* α-NiMoO4 [C2/m], +2.4% biaxial strain in the (100) plane, other dimensions held: B3PW91 largest local magnetic moment (spin contribution) 1.717 μ_B [experiment: unstrained NiMoO4 (C2/m): ordered moment 1.45 μB (for Ni, 1.5 K, neutron powder diffraction)]
* FeIr7 [Fm-3m]: DFT-LDA DOS within ~0.4 eV of E_F 0.969 states/eV per atom, largest local magnetic moment (spin contribution) 2.475 μ_B